Computed values

HSE06 gives SnGe4O9 [C2] a computed electronic band gap of 4.67 eV. r2SCAN gives Sc2In2S [R-3m] (uniaxial [11-20] strain of -0.5%) a mean density of states in a window of roughly ±0.2 eV centred on E_F of 0.611 states/eV per atom, an E(ε) − E(0) of 0.144 meV/atom and a uniaxial stress σ (positive in tension) of -0.391 GPa. rVV10 gives HfMoWO8 [P3m1] (remark: doubtful: it relaxed to a cell whose proportions differ from the given one's by over 8%) a volume per atom of 16.0 Å3/atom. PET-OMAD-S (machine-learned potential) gives BeCuP [R-3m] a volume per atom of 12.3 Å3/atom. WC predicts that MgZn2F6 [P-31m] has an average electron effective mass of 0.49 m_0. r2SCAN gives Nb6Pt3CuNi2 [C2/m] (under an applied pressure of 20 GPa) a distance from Ni to its farthest first-shell neighbor of 2.737 Å and a dilatation ΔV/V of -7.429 %. PBEsol gives CaMg2Pd3 [P4/mmm] (on the lattice of CaMg2Ag3) a mean density of states in a window of roughly ±0.2 eV centred on E_F of 0.412 states/eV per atom. PBEsol predicts that α-cristobalite SiO2 (biaxially strained by -1% in the (100) plane) (remark: without LO-TO splitting) has a highest Γ-point phonon frequency of 1182 cm⁻¹. When unstrained SiO2 (P41212) is measured, the highest zone-centre phonon is 1196 cm⁻¹ (powder, infrared spectroscopy). G0W0+BSE gives Cs2LiAlCl6 [Fm-3m] a RI at 589 nm (incl. excitons) of 1.778. PBEsol predicts that Mg2TiAl [P4/mmm] has a C13 of 41.51 GPa, a C33 of 132.4 GPa, a C44 of 66.76 GPa, a direction-averaged Drude plasma frequency of 3.836 eV, a free-carrier plasma energy in the ab plane of 4.114 eV and a ħω_p,c of 3.208 eV. PBEsol gives Na2Fe2OS2 [I4/mmm] a lowest q = 0 optical phonon frequency ν_opt (minus sign if imaginary) of 61.94 cm⁻¹. r2SCAN predicts that Nb3In [P63/mmc] has a calculated density of 8.626 g/cm^3, a mean NN distance of 2.897 Å, an a of 6.011 Å, a c-axis lattice parameter of 4.842 Å and a mean bond length between the Nb site and its 12 nearest neighbours of 2.984 Å. HSE06 gives W2V2CN3 [Pm] (at the lattice parameters of Nb2V2CN3) a mean density of states in a window of roughly ±0.2 eV centred on E_F of 0.299 states/eV per atom. PBEsol gives V2Al [Cmcm] a lowest q = 0 optical phonon frequency ν_opt (minus sign if imaginary) of 159.7 cm⁻¹. PET-MAD-S 1.6 (machine-learned potential) gives Cu2GeSTeSe [P21] an enthalpy of formation of -0.24 eV/atom. SevenNet-0 (machine-learned potential) predicts that CuGePSe [R3m] (on the lattice of CuGePS) (remark: without LO-TO splitting) has a highest Γ-point phonon frequency of 318 cm⁻¹.